| compound | symmetry | system | method | remark | result | measured |
|---|---|---|---|---|---|---|
| MgZn3Sn2SO7 | Cm | middle pair | HSE06 | - | lattice constant a 10.80 Å; lattice constant b 6.306 Å; lattice constant c 11.11 Å; shortest distance between the two S atoms 3.995 Å | - |
| strontium orthostannate (Sr2SnO4) | P42/ncm | potassium atom occupying a strontium lattice site (K_{Sr}), 1 in 8 | r2SCAN | - | lattice constant a 5.784 Å; lattice constant c 12.57 Å; mean distance from the doped site to its 7 nearest neighbours 2.790 Å; change in volume per atom 0.951 % | - |
| L12 FePd3 | - | aluminum atom occupying an iron lattice site (Al_{Fe}), 25% Al | PBEsol | - | lattice constant a 3.831 Å; mean distance from the doped site to its 12 nearest neighbours 2.716 Å; change in volume per atom 0.267 % | - |
| ordered TiPtGe0.5Si0.5 | R3m | - | r2SCAN | - | lattice constant a 4.176 Å; lattice constant c 40.95 Å | - |
| Mg2Ir5B2Ge | P4/mbm | tin atom occupying a germanium lattice site (Sn_{Ge}), 1 in 4 | r2SCAN | - | lattice constant a 9.454 Å; lattice constant c 2.936 Å; mean distance from the doped site to its 8 nearest neighbours 2.652 Å; change in volume per atom 1.540 % | - |
| Rb2MnHgCl6 | I4/mmm | - | PBEsol | not the ground state | lattice constant a 7.221 Å; lattice constant c 10.20 Å | - |
| PNO | I212121 | antimony atom occupying a phosphorus lattice site (Sb_{P}), 1 in 12 | HSE06 | - | lattice constant a 4.538 Å; lattice constant b 4.899 Å; lattice constant c 7.106 Å; mean distance from the doped site to its 4 nearest neighbours 1.895 Å; change in volume per atom 3.969 % | - |
| TiPd6In | P4/mmm | vanadium atom occupying a titanium lattice site, 1 in 4 | r2SCAN | - | lattice constant a 3.943 Å; lattice constant c 7.874 Å; mean distance from the doped site to its 12 nearest neighbours 2.726 Å; change in volume per atom -0.409 % | - |
| YCo4Sn2Ge4 | I-42m | - | r2SCAN | - | lattice constant a 6.541 Å; lattice constant c 8.351 Å; density 7.925 g/cm³; mean distance to the nearest neighbour 2.398 Å; shortest distance between two atoms 2.278 Å | - |
| ordered WS0.5Te1.5 | Pm | antimony atom occupying a tungsten lattice site (Sb_{W}) (site 2 of 4), 12.5% Sb | r2SCAN+D3(BJ) | - | lattice constant a 6.161 Å; lattice constant b 3.461 Å; lattice constant c 14.28 Å; mean distance from the doped site to its 2 nearest neighbours 2.524 Å; change in volume per atom 2.631 % | - |
| UReB3 | P63/mmc | scandium atom occupying a uranium lattice site (Sc_{U}), 1 in 12 | r2SCAN | - | lattice constant a 5.057 Å; lattice constant c 5.087 Å; mean distance from the doped site to its 12 nearest neighbours 2.637 Å; change in volume per atom -0.371 % | - |
| Y2Ge3 | C2/m | - | r2SCAN | - | lattice constant a 7.576 Å; lattice constant b 8.365 Å; lattice constant c 4.062 Å; density 6.042 g/cm³; mean distance to the nearest neighbour 2.772 Å; mean distance from Ge to its 8 nearest neighbours 2.918 Å | - |
| Ba2RhCu2 | R-3m | - | r2SCAN | - | lattice constant a 4.339 Å; lattice constant c 28.35 Å | - |
| Hf5CuSb3 | P63/mcm | - | r2SCAN | - | lattice constant a 8.533 Å; lattice constant c 5.723 Å | a = 8.476, c = 5.724 Å (Hf5Sn3Cu type) |
| YScZnIn | F-43m | - | r2SCAN | - | lattice constant a 7.127 Å; density 5.763 g/cm³; mean distance to the nearest neighbour 3.086 Å; shortest distance between two atoms 3.086 Å | - |
| SrAg5 | F-43m | yttrium atom occupying a strontium lattice site (Y_{Sr}), 1 in 4 | r2SCAN | - | lattice constant a 7.909 Å; mean distance from the doped site to its 16 nearest neighbours 3.235 Å; change in volume per atom -1.353 % | - |
| chromium aluminum carbide MAX phase | - | silicon atom occupying a chromium lattice site (Si_{Cr}), 1 in 16 | r2SCAN | doubtful | lattice constant a 2.857 Å; lattice constant c 12.80 Å; mean distance from the doped site to its 3 nearest neighbours 1.932 Å; change in volume per atom 3.833 % | - |
| TaPd9Sb2 | P4/mmm | - | r2SCAN | - | lattice constant a 3.972 Å; lattice constant c 12.16 Å | - |
| Mn2Co3Ge | P-3m1 | - | PBEsol | - | lattice constant a 3.989 Å; lattice constant c 9.786 Å; density 8.847 g/cm³; mean distance to the nearest neighbour 2.437 Å; shortest distance between two atoms 2.427 Å | - |
| HfTa2Nb3C6 | P3m1 | nitrogen atom occupying a carbon lattice site (N_{C}) (site 5 of 6), 1 in 24 | r2SCAN | - | lattice constant a 3.180 Å; lattice constant c 15.59 Å; mean distance from the doped site to its 6 nearest neighbours 2.304 Å; change in volume per atom -0.113 % | - |
| AGS (AgGaS2) | Pna21 | - | HSE06 | - | lattice constant a 6.673 Å; lattice constant b 8.075 Å; lattice constant c 6.488 Å; density 4.593 g/cm³; mean distance to the nearest neighbour 2.349 Å; shortest distance between two atoms 2.278 Å | AgGaS2 (I-42d): density = 4.7 g/cm³; AgGaS2 (Pna21): a = 6.577, b = 8.066, c = 6.451 Å (nanostructure, powder XRD, on the paper's own axes) |
| RbAg3Te2 | C2/m | - | HSE06 | - | lattice constant a 10.57 Å; lattice constant b 6.098 Å; lattice constant c 7.153 Å; density 4.786 g/cm³; mean distance to the nearest neighbour 2.870 Å; mean distance from Rb to its 6 nearest neighbours 3.853 Å | - |
| CsScHgF6 | P312 | O substituting for F, 16.7% O | HSE06 | doubtful | lattice constant a 5.990 Å; mean distance from the doped site to its nearest neighbour 2.058 Å; change in volume per atom 2.441 % | - |
| ScPdNi4 | F-43m | - | r2SCAN | - | lattice constant a 6.706 Å | - |